[HSE] Ag2InIrO4 (#162): calculated Eg^dir = 1.32 eV, calculated band gap including spin-orbit coupling = 1.01 eV, density = 8.74 g/cm^3, formation energy with respect to competing phases = 68 meV atom⁻¹
[HSE] V2O5 (#191): calculated Eg^dir = 1.70 eV, density = 2.62 g/cm^3, formation energy with respect to competing phases = 221 meV atom⁻¹ [experiment: V2O5 (Pmmn): smallest direct gap 2.3 eV (powder, diffuse reflectance); V2O5 (shcherbinaite, Pmmn): density 3.36 g/cm³ (synthetic)]
[GGA-PBEsol] AlWO4 (#31): calculated Eg^dir = 0.73 eV
[HSE] LiAgSe2 (P21/c): calculated Eg^dir = 0.52 eV
[HSE] AgGa2Si2AsP4 (P21): calculated Eg^dir = 2.16 eV, calculated band gap including spin-orbit coupling = 1.79 eV
[r2SCAN+rVV10] In2GeO2N2 (#74): calculated Eg^dir = 0.26 eV
[HSE] AlSiAsO5 (#15): calculated Eg^dir = 5.26 eV
[r²SCAN] AlTaO4 (I41md): calculated Eg^dir = 3.22 eV, calculated band gap including spin-orbit coupling = 3.19 eV
[HSE] AgScV2Te4 (#53): calculated Eg^dir = 1.24 eV
[HSE] Co4Al2O9 (#165): calculated Eg^dir = 3.90 eV
[B3LYP] Hg3SnF6 (C2/m): calculated Eg^dir = 3.62 eV, density = 6.42 g/cm^3
[HSE] Ba2CdTe4 (#7): calculated Eg^dir = 1.21 eV, calculated band gap including spin-orbit coupling = 0.00 eV
[HSE] tetragonal scheelite BiVO4: calculated Eg^dir = 3.37 eV
[HSE] Ag2ZnPtO4 (#162): calculated Eg^dir = 1.42 eV, calculated band gap including spin-orbit coupling = 1.02 eV, density = 8.61 g/cm^3, formation energy with respect to competing phases = 39 meV atom⁻¹
[HSE] CeTaO4 (#14): calculated Eg^dir = 3.68 eV
[HSE] Ca6BiS2ClF10 (#107): calculated Eg^dir = 1.28 eV